When LaBiO2I2 in No. 99 is calculated with r²SCAN+rVV10, the average volume per atom is 25.5 A^3/atom.
We ran WC on MgCd3Te4 in No. 156 and found that its average volume per atom is 34.3 A^3/atom.
When tau-MnAl in P4/mmm (-1% uniaxial strain along [100]) is calculated with r²SCAN+rVV10, the average volume per atom is 13.3 A^3/atom.
We ran HSE06 on NiSn4 in No. 69 and found that its average volume per atom is 23.5 A^3/atom.
We ran PBEsol on HfMnCoGe in F-43m and found that its average volume per atom is 13.0 A^3/atom.
When beta-YAl3 in No. 166 is calculated with r2SCAN, the average volume per atom is 19.4 A^3/atom.
We ran r2SCAN on CaAg3Si2 in Cmmm and found that its average volume per atom is 18.7 A^3/atom.
We ran HSE06 on NaRa2O6Br in No. 225 ((001)-plane biaxial strain: -0.5%) and found that its average volume per atom is 14.4 A^3/atom.
When PtSbTe in Pmn21 is calculated with HSE06, the average volume per atom is 24.7 A^3/atom.
We ran r²SCAN+SOC on KMg4Sb3 in No. 123 and found that its average volume per atom is 30.6 A^3/atom.
When Ca3BeN2O in P4/mmm is calculated with PBEsol, the average volume per atom is 14.0 A^3/atom.
When AlB2-type NbB2 in P6/mmm (+1.6% biaxial strain in the (10-10) plane) is calculated with HSE06, the average volume per atom is 9.3 A^3/atom.
When Cs2Au2Zn2TeSe3 in No. 8 is calculated with BEEF-vdW, the average volume per atom is 33.0 A^3/atom.
We ran PET-OMat-S (machine-learned potential) on Ti8Fe2ZnCd in No. 139 (uniaxial strain ε = +1.5% along [001]) and found that its average volume per atom is 15.9 A^3/atom.
We ran WC on elpasolite K2LiAlH6 and found that its average volume per atom is 11.5 A^3/atom.
When Cs2Rb3LiF6 in No. 5 is calculated with PBEsol, the average volume per atom is 22.4 A^3/atom.
When PdAuZn in No. 107 ((001)-plane biaxial strain: +0.75%) is calculated with LDA, the average volume per atom is 14.5 A^3/atom.
We ran HSE06 on ZrSi2C3 in Imm2 and found that its average volume per atom is 12.1 A^3/atom.
When K2BaMoWO8 in R3m is calculated with HSE06, the average volume per atom is 17.7 A^3/atom.
When CaHfN2 in No. 122 is calculated with r2SCAN, the average volume per atom is 16.4 A^3/atom.
When Mg5SSe4 in No. 139 ((001)-plane biaxial strain: +1.5%) is calculated with PBEsol, the average volume per atom is 20.1 A^3/atom.
When monoclinic InTaO4 (uniaxial strain ε = -1% along [010]) is calculated with PBEsol, the average volume per atom is 12.0 A^3/atom. In experiments on unstrained InTaO4 (P2/c), the volume is 11.98 Å³/atom (diffraction).
We ran HSE06 on SiO2 in No. 182 (uniaxial strain ε = +2.4% along [0001]) and found that its average volume per atom is 16.0 A^3/atom. As measured, unstrained SiO2 (P3121) has a volume of 12.58 Å³/atom (diffraction).
When WTiRuNi in No. 47 is calculated with SCAN, the average volume per atom is 13.6 A^3/atom.
When Ca4MgS5 in Immm is calculated with PBEsol, the average volume per atom is 21.4 A^3/atom.
When AgSO4 in No. 2 ((010)-plane biaxial strain: -1.5%) is calculated with r2SCAN, the average volume per atom is 13.5 A^3/atom.
When CuSc2AsS2 in No. 119 is calculated with PBEsol, the average volume per atom is 22.5 A^3/atom.
We ran OFR2 on Be5Co in No. 216 and found that its average volume per atom is 8.0 A^3/atom.
When In2AlBN4 in Amm2 is calculated with HSE06, the average volume per atom is 11.4 A^3/atom.
When In4SbP3 in No. 215 is calculated with r2SCAN, the average volume per atom is 27.9 A^3/atom.
We ran PBEsol on AgGaTe2 in I-42d and found that its average volume per atom is 29.8 A^3/atom. In experiments on it, the volume is 29.51 Å³/atom (diffraction).
When Pb3Zn2Se5 in No. 160 is calculated with rVV10, the average volume per atom is 28.6 A^3/atom.